First-principles data

MgAs₄ (P4₁2₁2) | the study of doping limits (r2SCAN+rVV10, against HSE06's band edges) | n-type doping limit below the conduction band minimum -0.21 eV | p-type doping limit relative to the valence band maximum -0.55 eV | lower of the n-type and p-type doping limits -0.55 eV
Cu₂CdSiSe₃S (Cm), (0 1 0)-oriented surface | r²SCAN (remark: on (010), next to Cu) | dissociation barrier of adsorbed CH₄ (r2SCAN) 1.74 eV | activation barrier E_a for dissociative adsorption of CH₄(g) calculated with the r2SCAN functional 1.598 eV | r2SCAN saddle-point energy for CH₄ dissociation 1.60 eV
Sc₈Si₇O₂₄(PO₄) (Cm) | GGA-PBEsol | enthalpy of formation -3.16 eV/atom
CaWO₄ (I4₁/a) | PBEsol ΔSCF, scaled to measurement | predicted lowest Ce³⁺ 4f → 5d excitation energy 3.35 eV
VSi₂₃O₄₈ (C2) | r²SCAN | bulk modulus 37 GPa
SnS2 (Fd-3m) | r2SCANh | volume per atom 23.5 Å^3/atom
Ta₂GaC MAX phase (P6₃/mmc), ISPIN = 1 | r²SCAN | density 13.02 g/cc | E_coh per atom 7.13 eV/atom | total DOS at the Fermi energy 0.376 per eV per atom [experiment: Ta2GaC (P63/mmc): density = 13.05 g/cm³ (theoretical density from lattice parameters)]
raspite (PbWO4) (P21/c), (100) surface | r2SCAN+rVV10 | surface energy σ 0.44 J m⁻²
Zr₃₂C₃₁ (Pm3̄m), (1 0 0)-oriented surface | the study of adsorption in HSE06 (starting from r2SCAN's structures) | ΔE_H* (HSE06) -1.29 eV | ΔE_Cl* (HSE06) -2.86 eV | E_ads(H) − E_ads(Cl) (HSE06) 1.58 eV
ordered Sc₁.₅In₀.₅N (P6₃/mmc), Sᵢ center | r²SCAN (remark: with one N atom pushed out of its site) | ΔV_rel(S_i) 24.0 Å³
ZrNb₂N (P4/nmm) | r²SCAN | enthalpy of formation -0.93 eV/atom
Ac₂S₃ (Pnma) | r²SCAN | bulk modulus 68 GPa
orthorhombic perovskite HoGaO₃ | r2SCAN+U | density 8.66 g/cc | E_compound − E_competing phases 27 meV/atom
Zn5SeS4 (I-4), (120) surface | r2SCAN+rVV10 | ionisation energy 6.23 eV
Cu3Au-type Pd₃Pb | GGA-PBEsol | modulus of rigidity (G) 54 GPa | Young's modulus E 147 GPa
Co₅Ni (P6̄2m) | r2SCAN+rVV10 | elongation of the Wulff polyhedron 1 | equilibrium crystal shape (ECS) flatness 1.02 | fraction of the Wulff shape covered by the predominant {hkl} family 29 % | weighted surface energy γ̄ (Wulff shape) 2.861 J m⁻² | energy of formation for a particle 5 nanometres in size 0.238 eV/atom | sphericity Ψ of the equilibrium particle shape 0.97